Calculated properties

crystal; symmetry; case; observed; method; result
VNbO4; Cmmm; -; -; PBE; atomic volume 11.2 Å3/atom
beta-AlGaO3(100); -; 17.7 Å film; -; PBEsol; "mean distance to the closest neighbouring atom 1.809 angstrom; slab thickness between the outermost nuclei 15.75 angstrom; separation of the closest pair of atoms 1.759 angstrom"
AgAlS2; P3m1; Sc atom occupying an Al lattice site, 1 in 9; -; r2SCAN+D3(BJ)-ATM; substitution energy E_sub -2.06 eV
HfO2; Pca21; (100) surface, 10.4 Å film; bulk HfO2 (monoclinic, P21/c): smallest direct gap 5.61 eV (powder, 300 K, diffuse reflectance); PBEsol; computed direct band gap 4.176 eV
Pt2Ni3; C2/m; (100) surface, 3.7 Å film; -; PBE; "degree of spin polarisation around EF -70.05 %; maximum local spin moment 0.873 Bohr magnetons"
MoS2Se2W; Pm; -; -; SevenNet-l3i5+D3(BJ) (machine-learned potential); minimum optical phonon frequency ω_min at the Γ point (imaginary modes negative) 17.18 cm⁻¹
GeO4Si; Pmmm; -; -; LAK; hole effective mass (harmonic mean over directions) 1.387 m_e
C3Hf2NZr2; R-3m; neutral C vacancy defect (next to 3 Hf and 3 Zr), 32-atom cell; -; r2SCAN; DOS near EF (about ±0.4 eV) 0.197 states/eV per atom